Simulation summary

HSE06 run on monoclinic Rh2Y2Zn(1 0 0) slab (C2/c, monoclinic), 4.8 Å film finished: calculated band gap = 0.00 eV
HSE06 run on tetragonal AlCoCuTa (P4mm, tetragonal) finished: calculated band gap = 0.00 eV
r2SCANh+SOC run on monoclinic HgMgS4Zn2 (Cm, monoclinic) finished: calculated band gap = 2.46 eV
r2SCAN run on zinc-blende GaSb (F-43m) finished: calculated band gap = 0.39 eV [measured: band gap = 0.7 eV (ZnS type, 298 K)]
r2SCAN run on tetragonal CuPd2Zr(1 0 0) slab (I4/mmm, tetragonal), 7.9 Å film finished: calculated band gap = 0.00 eV
HISS run on HfRuFeGa (F-43m), (110) surface, 4.3 Å film finished: calculated band gap = 0.00 eV
r2SCAN run on cubic CrH6K2Na(1 1 0) slab (Fm-3m, cubic), 5.7 Å film finished: calculated band gap = 2.82 eV
r2SCAN run on monoclinic Mo4TaTi2W2(0 0 1) slab (C2/m, monoclinic), 6.7 Å film finished: calculated band gap = 0.00 eV
HISS+SOC run on rhombohedral AuBrCa2O2(11-20) slab (R-3m, rhombohedral), 3.8 Å film finished: calculated band gap = 3.76 eV
HSE06 run on rhombohedral In2Se6Ta3(10-11) slab (R32, rhombohedral), 5.0 Å film finished: calculated band gap = 0.00 eV
HSE06 run on tetragonal AlCuV(0 0 1) slab (P4/nmm, tetragonal), 8.4 Å film finished: calculated band gap = 0.00 eV
PBEsol run on monoclinic CaN2O4SrTa2 (Pm, monoclinic) finished: calculated band gap = 1.31 eV [measured: CaN2O4SrTa2 (alloy, I4/mcm): band gap = 2.35 eV (diffuse reflectance)]
HISS run on tetragonal Hf4IrRu3(1 0 0) slab (I4/mmm, tetragonal), 6.8 Å film finished: calculated band gap = 0.00 eV
MVS run on orthorhombic BCCr4 (Fdd2, orthorhombic) finished: calculated band gap = 0.00 eV
HSE06 run on monoclinic Al5CoCu4(0 1 0) slab (C2/m, monoclinic), 8.0 Å film finished: calculated band gap = 0.00 eV
HSE06 run on orthorhombic BaLi2P2 (Fmmm, orthorhombic) finished: calculated band gap = 0.79 eV
HSE06 run on MoWPt4Ni3 (Cm) finished: calculated band gap = 0.00 eV
EV93 run on monoclinic stannous selenide (P2_1/m, monoclinic), nanosheet, 1 layer (remark: doubtful: the cells may differ in a second way, such as a distortion that only some of them made, so their differences needn't come from the stated change) finished: calculated band gap = 1.19 eV [measured: SnSe (alpha phase, Pnma): band gap = 1.4 eV (few layers, film, 6 layers, 4.2 K, scanning tunneling spectroscopy)]
HSE06 run on tetragonal Cd5S4Te(1 0 0) slab (I-4m2, tetragonal), 4.2 Å film finished: calculated band gap = 2.29 eV [measured: CdS0.8Te0.2 (alloy, wurtzite, P63mc): optical gap = 2.0 eV (film, direct allowed transition, optical transmission)]
HSE06 run on SrAg2Te2 (P-3m1), (11-20) surface, 9.3 Å film finished: calculated band gap = 2.00 eV
LDA run on trigonal AsGa4NP2(11-20) slab (P3m1, trigonal), 7.4 Å film finished: calculated band gap = 1.02 eV
SCAN+rVV10 run on hexagonal SnV(10-10) slab (P6/mmm, hexagonal), 12.5 Å film finished: calculated band gap = 0.00 eV
HSEsol+SOC run on tetragonal ScZn2Zr(1 1 0) slab (P4/mmm, tetragonal), 11.5 Å film finished: calculated band gap = 0.00 eV
r2SCAN+rVV10 run on rhombohedral Au6SiSr(10-10) slab (R-3m, rhombohedral), 9.7 Å film finished: calculated band gap = 0.00 eV